First-principles data

AlInPt (F-43m), neutral point defect V(Pt), 24-atom simulation cell, with respect to the elemental phases | LDA (remark: doubtful: it includes the strain energy of another functional's geometry) | defect formation energy: 2.23 eV
α-As2Te3 (C2/m) | SevenNet-l3i5+D3(BJ) (machine-learned potential) | atomic volume: 27.5 Å3/atom [expt.: volume 28.45 Å³/atom (diffraction)]
orthorhombic PbCsBr3(010) (Pnma), 6.8 Å thick | PBEsol | avg. NN distance r_NN: 2.984 Å | film thickness (nucleus to nucleus): 7.112 Å | smallest interatomic separation: 2.789 Å
TiSiC2 (P6_3mc) | PET-OMat-S+D3(BJ) (machine-learned potential) | bulk modulus B: 185 GPa